Au1 Mn3 Ti2 (P6$_{3}$/mmc, #194) by r²SCAN -> cell volume per atom 13.6 Å3/atom
Al1 In1 N4 Sc2 (P2/m, #10) by r²SCAN -> cell volume per atom 11.0 Å3/atom
Föppl-structure LiO, -0.75% uniaxial strain along [1-100] by r²SCAN -> cell volume per atom 7.9 Å3/atom; vs experimental value: unstrained LiO (P63/mmc): volume 8.37 Å³/atom (diffraction)
Ga2TeS (R3m) by r²SCAN+D3(BJ) -> cell volume per atom 25.9 Å3/atom
C10H6Br2N2O4 (P-1), at 2 GPa by rVV10 (remark: doubtful: the cell isn't fully relaxed) -> cell volume per atom 10.9 Å3/atom
Mo1 O8 Tl2 W1 (Immm, #71) by GGA-PBEsol -> cell volume per atom 13.2 Å3/atom
Ag1 Al2 Fe1 Rh4 (P4/mmm, #123) by MACE-MPA-0 (machine-learned potential) -> cell volume per atom 14.3 Å3/atom
Co2 P2 U1 (P4/nmm, #129) by r²SCAN -> cell volume per atom 13.8 Å3/atom
Ga1 Sc5 Te4 (I4/m, #87), at 2 GPa by PET-OMat-S (machine-learned potential) -> cell volume per atom 24.2 Å3/atom
In4NP3 (P3m1) by GGA-PBEsol -> cell volume per atom 22.8 Å3/atom
Hf1 O8 Ta1 Ti2 (C2/m, #12), +1.5% biaxial strain in the (001) plane by CHGNet 0.3.0 (machine-learned potential) -> cell volume per atom 11.7 Å3/atom
Cu2 Hg1 S4 Ti1 (I-42m, #121), +1.5% uniaxial strain along [100] by WC -> cell volume per atom 20.0 Å3/atom
C$_{14}$H$_{10}$N$_{4}$O$_{4}$ (P-1, #2), -2.4% uniaxial strain along [100] by r²SCAN+D3(BJ) -> cell volume per atom 10.0 Å3/atom; vs experimental value: unstrained C14H10N4O4 (P-1): volume 10.53 Å³/atom (298 K, diffraction)
B3 Fe2 (Cmcm, #63) by GGA-PBEsol -> cell volume per atom 7.4 Å3/atom
SnZnSSe (P63mc) by r²SCAN -> cell volume per atom 28.0 Å3/atom
Al3 Ni3 Ru1 Ti1 (Amm2, #38), +0.8% uniaxial strain along [100] by SevenNet-l3i5 (machine-learned potential) -> cell volume per atom 12.9 Å3/atom